crystal, symmetry, system, theory, V/N [Å³ per atom], experiment
delta-AuSn, P63/mmc, +1% strain applied along the [1-100] axis, GGA-PBE, 24, unstrained AuSn (P63/mmc): volume 22.35 Å³/atom (diffraction)
A15 Nb3Ga, Pm-3n, -, GGA-PBE, 17, volume 17.21 Å³/atom (diffraction)
SnSi5Ge6, C2, under biaxial strain of +1% in the (010) plane, PET-MAD-S 1.6 (machine-learned potential), 23, -
TiSiO4, Pmma, -, GGA-PBE, 21, -
La3CrPbO8, Cmcm, -, PBE+U, 16, -
GdLa2V2C6, I4/mmm, -, PBE+U, 15, -
BaCuB2O5, C2, -, GGA-PBE, 14, volume 13.04 Å³/atom (diffraction)
LiMg6CrO8, P4/mmm, -, GGA-PBEsol, 9, -
Co4HfNbSi4, Cmmm, under biaxial strain of +0.8% in the (010) plane, MACE-MPA-0 (machine-learned potential), 13, -
β-Sb2Te3, C2/m, at 2 GPa, MACE-MPA-0+D3(BJ) (machine-learned potential), 29, Sb2Te3 (R-3m) at ambient pressure: volume 31.24 Å³/atom (diffraction)
HfTe2, Fd-3m, -, r²SCAN, 32, -
SnPbSi4Ge6, Pm, under biaxial strain of -1.5% in the (010) plane, optB88-vdW, 25, -
Zn2SnGeN4, Pc, at 7.5 gigapascals, r²SCAN+D3(BJ), 12, -
3R-MoSSe, R3m, -, SevenNet-l3i5+D3(BJ) (machine-learned potential), 18, -
HfSnSe4, Cmmm, -, GGA-PBE, 28, -
WMoO6, P4cc, under biaxial strain of -1% in the (110) plane, GGA-PBEsol, 13, -